Calculated properties

Crystal & Space group & Case & Theory & Remark & Result & measured \\
\hline
cubic NaPF$_6$ & No. 225 & conduction electrons & r2SCAN with spin–orbit coupling & - & Seebeck coefficient at 300 K (doping 1e+18 per cm³) -438 μV/K; Seebeck coefficient at 300 K (doping 1e+19 per cm³) -245 μV/K; Seebeck coefficient at 300 K (doping 1e+20 per cm³) -86 μV/K & - \\
trigonal HfSeS & No. 156 & - & r2SCAN+rVV10 and r2SCAN & signs depend on the cell's orientation & piezoelectric stress coefficient (e15) -0.05 C/m²; piezoelectric stress coefficient (e22) -0.19 C/m²; piezoelectric stress coefficient (e31) -0.06 C/m²; piezoelectric stress coefficient (e33) -0.01 C/m² & - \\
rhombohedral Sr$_6$YAl(BO$_3$)$_6$ & No. 148 & hole carriers & HSE06 with spin–orbit coupling & The holes are so heavy that they may hop rather than move in bands, which the calculation assumes & Seebeck coefficient at 600 K (doping 1e+18 per cm³) 842 μV/K; Seebeck coefficient at 600 K (doping 1e+19 per cm³) 644 μV/K; Seebeck coefficient at 600 K (doping 1e+20 per cm³) 445 μV/K; Seebeck coefficient at 600 K (doping 1e+21 per cm³) 247 μV/K & - \\
USi3 & Pm-3m & - & r²SCAN & - & computed band gap with spin-orbit coupling 0.00 eV & band gap 0 eV (a metal, no gap) \\